DFT results

## LiNbO3-type magnesium titanium trioxide
rigid-ion Morse (force field) results
remark: without LO-TO splitting
highest-frequency Γ mode without LO–TO splitting: 822 cm⁻¹
measured: MgTiO3 (R-3): highest zone-centre phonon 714 cm⁻¹ (powder, 293 K, Raman spectroscopy)

## Zn2HgBeTe4 (C2, monoclinic)
GGA-PBE results
remark: doubtful: it includes the strain energy of another functional's geometry
relative energy taking the Pmm2 atomic ordering with 29% unlike-species pairs as zero: 1.088 meV per atom

## Zn6SnO8 (Fm-3m)
PBE+U results
G_VRH: 59.62 GPa
Young's modulus E in the Hill approximation: 156.0 GPa
C11: 196.2 GPa
C12: 105.9 GPa
C44: 71.80 GPa

## Al3Rh (Pm-3m, cubic)
GGA-PBE results
remark: doubtful
⟨vF⟩: 5.770 10⁵ m/s

## MoZrCN (P3m1, trigonal), -1.5% uniaxial strain parallel to [0001]
r²SCAN results
density of states within about 0.2 eV of the Fermi energy: 0.638 states/eV per atom
⟨vF⟩: 3.178 10⁵ m/s
strain-induced change in total energy: 1.004 meV per atom
uniaxial stress (+ tensile, − compressive): -2.294 GPa

## NiVP (F-43m, cubic), +2.4% shear, axes [001] and [110]
GGA-PBE results
net magnetic moment μ: 0.59 μB/atom

## β-dimagnesium silicide, in the Mg2Ge lattice
PW91 results
remark: without LO-TO splitting
highest-frequency Γ mode without LO–TO splitting: 261 cm⁻¹
measured: unstrained Mg2Si (Fm-3m): highest zone-centre phonon 267 cm⁻¹ (at 300 K)

## ordered CdS0.4Se0.2Te0.4 (R3m, rhombohedral), (0001) in-plane biaxial strain of +2%, no out-of-plane cell relaxation
GGA-PBEsol results
⟨dNN⟩: 2.649 Å
distance from cadmium to the closest atom in its first coordination shell: 2.549 Å
distance from cadmium to the furthest atom in its first coordination sphere: 2.838 Å

## K2CuAs (Cmcm), -1.5% biaxial strain in the (001) plane
PBE0 results
calculated Eg^dir: 2.595 eV

## TaSnTe4 (P2/m)
r²SCAN+rVV10 results
density ρ: 7.277 g/cc
⟨dNN⟩: 2.821 Å
a: 6.561 Å
length of lattice vector b: 3.816 Å
c-axis lattice parameter: 7.388 Å
∠(a, c) of the conventional cell: 92.56 deg

## vanadium(IV) sulfide (P-3m1, trigonal)
PBE+D3(BJ) results
lowest ω_opt(Γ) (< 0 if imaginary): 257.1 cm⁻¹

## ZrSn4Se10 (P-3m1, trigonal)
optB88-vdW results
electron effective mass m*: 0.42 mₑ